Nb3In (P4/mmm); optB88-vdW; calculated bandgap energy 0.00 eV [lab value: Nb3In (Pm-3n): band gap = 0 eV (a metal, no gap)]
Na2Pb2S3 (C2/m), under uniaxial strain of +1.5% in the [001] direction, other dimensions fixed; HSE06; calculated bandgap energy 1.94 eV
Sc2GaN3 (Pmmm), on the lattice of Sc2InN3; SCAN0; calculated bandgap energy 2.55 eV
SrLaI5 (C2/c); HSE06; calculated bandgap energy 3.23 eV